DFT results

ordered LaCl1.5I1.5 [Amm2], +0.75% uniaxial strain along [100] by PBE+D3(BJ) (remark: without LO-TO splitting) -> highest optical phonon frequency at Γ 213 1/cm
ordered AlSe0.5S0.5 [P-3m1], on the lattice of Ga2SeS by PBE+D3(BJ) (remark: without LO-TO splitting) -> highest optical phonon frequency at Γ 473 1/cm
SiO2 [P6422] by PET-MAD-S 1.6 (machine-learned potential) (remark: without LO-TO splitting) -> highest optical phonon frequency at Γ 1153 1/cm; vs experiment: SiO2 (P42/mnm): highest zone-centre phonon = 966.2 cm⁻¹ (Raman)
Hf2ZrSnS8 [I-42m] by DFT (PBE) (remark: without LO-TO splitting) -> highest optical phonon frequency at Γ 382 1/cm
Zr3TiO6S2 [Pm] by SevenNet-l3i5 (machine-learned potential) (remark: without LO-TO splitting) -> highest optical phonon frequency at Γ 706 1/cm
HfSiC2 [P63mc], +1.5% biaxial strain in the (10-10) plane by DFT (PBEsol) (remark: without LO-TO splitting) -> highest optical phonon frequency at Γ 817 1/cm
SrPbCl4 [R-3m], +4.5% uniaxial strain along [11-20], other dimensions held by DFT (PBE) (remark: without LO-TO splitting) -> highest optical phonon frequency at Γ 167 1/cm
BaCdF2Cl2 [R-3m] by PET-OMAD-S+D3(BJ) (machine-learned potential) (remark: without LO-TO splitting) -> highest optical phonon frequency at Γ 334 1/cm
Pb2BiTaO6 [Fm-3m] by SevenNet-l3i5 (machine-learned potential) (remark: without LO-TO splitting) -> highest optical phonon frequency at Γ 785 1/cm
GeSi3 [R3m], -1% biaxial strain in the (0001) plane by GFN1-xTB (tight binding) (remark: without LO-TO splitting) -> highest optical phonon frequency at Γ 458 1/cm; vs experiment: Si0.75Ge0.25 (diamond-type random alloy, Fd-3m): highest zone-centre phonon = 502 cm⁻¹ (film, 300 K, Raman scattering)
WMoSe3Te [P3m1] by PBE+D3(BJ) (remark: without LO-TO splitting) -> highest optical phonon frequency at Γ 343 1/cm
cubic perovskite BaTiO3 by DFT (PBEsol) (remark: without LO-TO splitting) -> highest optical phonon frequency at Γ 467 1/cm; vs experiment: BaTiO3 (P4mm): highest zone-centre phonon = 515 cm⁻¹ (single crystal, Raman)